Simulation summary

Formula; Space group; observed; Functional; Cell volume per atom [A^3/atom]
Li2PoO3; #12; -; r2SCAN; 11.7
LaBAs2; #122; -; r2SCAN; 20.3
K2Ni3Te4; #69; -; r2SCAN+rVV10; 26.9
TlAgTe; #216; TlAgTe (Pnma): volume = 27.63 Å³/atom (diffraction); r2SCAN; 29.2
LuScS2; P63/mmc; -; r2SCAN; 18.7
Th3Si4H2; #189; -; r2SCAN; 19.7
Ti3AlO; Pm-3m; -; r2SCAN; 13.8
Na3Au3As2; R-3m; -; r2SCAN; 22.9
SrTl; Pm-3m; volume = 32.92 Å³/atom (diffraction); r2SCAN+rVV10; 32.8
AcAsTe; #62; -; r2SCAN+D4; 30.9
K2TaSbO6; R-3m; -; r2SCAN; 12.6
LiPo; #187; -; r2SCAN+rVV10; 27.6
ordered In2Ge0.5Si0.5S2; #164; -; HSE06; 27.7
YPd2Cu3; #191; -; PBE; 16.2
BaH(BH4); P63mc; -; r2SCAN; 10.8
Sc2Mg; #191; -; r2SCAN; 23.3
zirconium silicon telluride (ZrSiTe); #129; volume = 21.58 Å³/atom (diffraction); optB88-vdW; 22.6
Cu2BeSiSe4; I-4; -; HSE06; 19.9
BeRh2O4; #62; -; r2SCAN; 9.7
NaSnN; #186; volume = 17.44 Å³/atom (220 K, diffraction); r2SCAN; 17.6
SrPd2Ag3; #191; -; r2SCAN; 20.2
AgCd2GaTe4; #121; -; r2SCAN+rVV10; 32.3
Cd2GaTe2I3; P3m1; -; r2SCAN; 35.6
Ba3Ag2Ge2Te; #166; -; r2SCAN; 32.2
LiHg2InTe4; #121; -; PBEsol; 33.4
ScNiSn; #62; volume = 18.03 Å³/atom (diffraction); PBEsol; 17.6
LiLa2Cu2; #127; -; PBEsol; 23.3
Zr2PtZn; Fm-3m; -; r2SCAN; 18.6
Zn3AsCl3; P-3m1; -; r2SCAN+rVV10; 21.6
La3Th; #223; -; r2SCAN+rVV10; 34.1
BeSi2CN2; #8; -; r2SCAN; 9.1
Ca2Sb; I4/mmm; Ca2Sb (I4mm): volume = 30.04 Å³/atom (diffraction); r2SCAN; 31.6